With MS1, we obtain for YNi4Ga (space group Cmmm) an atomic volume of 14 Å^3/atom. With GFN1-xTB (tight binding), we obtain for Be4Se3O (space group P-43m) (+2% uniaxial strain along [110]) an atomic volume of 15 Å^3/atom. With DFT-PBEsol, we obtain for CoNi2Fe3 (space group C2/m) an atomic volume of 11 Å^3/atom. With DFT-PBEsol, we obtain for MnCo3B2 (space group Fmm2) an atomic volume of 9 Å^3/atom. Calculations on CsLu2F7 (space group Cmmm) with DFT-r2SCAN yield an atomic volume of 17 Å^3/atom. With DFT-r2SCAN, we obtain for CaRhAs (space group P-6m2) an atomic volume of 21 Å^3/atom. With DFT-r2SCAN, we obtain for AgIr7 (space group P4/mmm) an atomic volume of 15 Å^3/atom. With OFR2, we obtain for NbIr3 (space group Pm-3m) (+3% uniaxial strain along [111]) an atomic volume of 15 Å^3/atom. Experimentally, unstrained NbIr3 (Pm-3m) has a volume of 14.75 Å³/atom (diffraction). With DFT-PBEsol, we obtain for In2Al2PAs3 (space group P3m1) an atomic volume of 25 Å^3/atom. Calculations on InGaP2 (space group R-3m) with r²SCAN+D3(BJ)-ATM yield an atomic volume of 23 Å^3/atom. With BEEF-vdW, we obtain for BaZnTe2O7 (space group Ama2) (at 5 GPa) an atomic volume of 14 Å^3/atom. Experimentally, BaZnTe2O7 (Ama2) at ambient pressure has a volume of 14.12 Å³/atom (296 K, diffraction). Calculations on Mg2AgPtSb2 (space group P-4m2) with LAK yield an atomic volume of 23 Å^3/atom.